Simulation summary

[DFT-HSE06] V4WIr5 (P4/mmm), (101) surface, 10.8 Å film (remark: doubtful: the cells may differ in a second way, such as a distortion that only some of them made, so their differences needn't come from the stated change): density of states within about 0.2 eV of the Fermi level = 0.563 states/eV per atom
[DFT-r2SCAN] SnGePb5Si (#16) (remark: doubtful: the cell and its end members may not have kept one structure): energy of mixing from SnGeSi6 and SnGePb6 in the P-42m structure = 92.02 meV/atom
[BEEF-vdW] K2PbCr2O8 (#166), neutral O vacancy defect (site 1 of 2), periodic cell with 26 atoms: net spin moment of the cell = 2 μB, largest spin moment on one atom = 1.844 μB
[DFT-r2SCAN] Y8CoIn3 (#186), neutral antisite Co on the In sublattice, periodic cell with 24 atoms: calculated gap between filled and empty levels = 0.000 eV
[DFT (LDA)] Ba2Cu3O5 (#71), (010) face, slab thickness = 7.9 Å: work function = 4.11 eV
[PET-OMat-S (machine-learned potential)] Y3Co2Ni (#123): bulk modulus = 85 GPa
[DFT-r2SCAN] Zn8SSe7 (P1): lattice constant a = 6.885 Å, lattice constant b = 7.644 Å, lattice constant c = 7.644 Å
[HLE17] MnCo3 (#166), (0001) face, slab thickness = 15.8 Å (remark: doubtful): work function = 5.11 eV
[DFT-r2SCAN] TaWMo5 (#107), neutral Mo vacancy defect (site 5 of 5), periodic cell with 35 atoms: largest shift of a host atom = 0.059 Å
[DFT-PBEsol] Ga2Al2P3As (#35): bulk modulus = 82 GPa
[PET-OMat-S+D3(BJ) (machine-learned potential)] ZrSn4S7Se3 (#156), neutral native S interstitial, 45-atom supercell, elemental reference states: formation energy = 0.70 eV
[DFT-HSE06] LiCd2GaSe4 (#121): calculated band gap = 2.32 eV
[vdW-DF2] Cs3Au2Br (P4/mmm), (110) surface, 8.9 Å film (remark: doubtful: it includes the strain energy of another functional's geometry): surface energy = 0.21 J/m2
[DFT-PBEsol] InGaS2Se (#8): shear modulus (Hill average) = 15.08 GPa, Young's modulus (Hill average) = 38.48 GPa, Poisson's ratio (Hill average) = 0.276, longitudinal speed of sound in a polycrystal = 3.300 km/s, transverse speed of sound in a polycrystal = 1.835 km/s
[DFT-HSE06] Ti3Pt5 (P4/mmm), (110) surface, 9.3 Å film: work function = 4.55 eV
[EV93] MgNiO3 (#148), neutral antisite Mg on the Ni sublattice, periodic cell with 40 atoms: net spin moment of the cell = 1.991 μB, largest spin moment on one atom = 0.213 μB
[DFT-HSE06] Sr2CuO3 (Immm), Ru substituting for Cu, 1 in 5: density of states within about 0.4 eV of the Fermi level = 0.051 states/eV per atom, spin polarisation near the Fermi level = -11.61 %, net spin moment of the cell = 4 μB, largest spin moment on one atom = 1.867 μB
[DFT-r2SCAN] CoNi3Al2 (#99), Ga dopant on an Al site (next to 4 Co and 4 Ni), 1 out of 8: density of states within about 0.4 eV of the Fermi level = 0.612 states/eV per atom, spin polarisation near the Fermi level = -15.70 %, largest spin moment on one atom = 1.654 μB
[r²SCAN+SOC] Sr2NiCuP2 (#187), neutral native P interstitial, periodic cell with 24 atoms: density of states within about 0.4 eV of the Fermi level = 0.281 states/eV per atom
[DFT-r2SCAN] Mn3FeB4 (#6), Pt dopant on a Fe site, 1 out of 4: density of states within about 0.4 eV of the Fermi level = 0.385 states/eV per atom, spin polarisation near the Fermi level = -4.98 %, net spin moment of the cell = 32.25 μB, largest spin moment on one atom = 2.443 μB
[r²SCAN+rVV10] Ni5In3Sn2 (Cmcm), (110) surface, 7.9 Å film: work function = 4.41 eV
[DFT-r2SCAN] potassium iron trifluoride (KFeF3) (#221), O dopant on a F site, 16.7% O-doped: mean distance from the doped site to its 2 nearest neighbours = 1.845 Å, change in volume per atom = -2.455 %
[DFT-HSE06] Sr6AlInO2 (#225) (remark: doubtful: it includes the strain energy of another functional's geometry): formation energy = -1.25 eV/atom
[DFT-HSE06] Ba2LaRuO6 (R-3), As substituting for O, 1 in 18 (remark: not the ground state; doubtful: the run may have ended in a false, metastable or unconverged electronic or spin state): calculated widest gap near the Fermi level = 0.278 eV, calculated gap between filled and empty levels = 0.000 eV
[DFT-r2SCAN] Zn3S2Se (#115), Bi dopant on a Se site, 1 out of 8: substitution energy = 3.14 eV
[r²SCAN+rVV10] CsPb2Cl5 (Immm), (100) surface, 4.3 Å film: surface energy = 0.24 J/m2
[HSE12s] vacancy-ordered double perovskite Cs2TeBr6 (Fm-3m): calculated widest gap near the Fermi level = 2.643 eV, calculated gap between filled and empty levels = 2.643 eV [experiment: optical gap 2.68 eV (powder, UV-visible absorption)]
[r²SCAN+rVV10] Ba2NiZn (#160), (11-20) face, slab thickness = 6.5 Å: calculated band gap = 0.00 eV
[PET-OMAD-S (machine-learned potential)] HfZr2CN2 (#139): bulk modulus = 237 GPa
[SCAN+rVV10] MnSeTe (#156), 2D sheet, 3 ML: density of states within about 0.2 eV of the Fermi level = 0.377 states/eV per atom, spin polarisation near the Fermi level = 75.49 %, largest spin moment on one atom = 3.657 μB
[r²SCAN+rVV10] ZnIn2SnO6 (#146), Sb dopant on a Sn site, 1 out of 7: calculated widest gap near the Fermi level = 1.750 eV, calculated gap between filled and empty levels = 0.000 eV
[DFT-PBEsol] NiAuSn4 (#14), (001) face, slab thickness = 13.2 Å (remark: doubtful): density of states within about 0.2 eV of the Fermi level = 0.554 states/eV per atom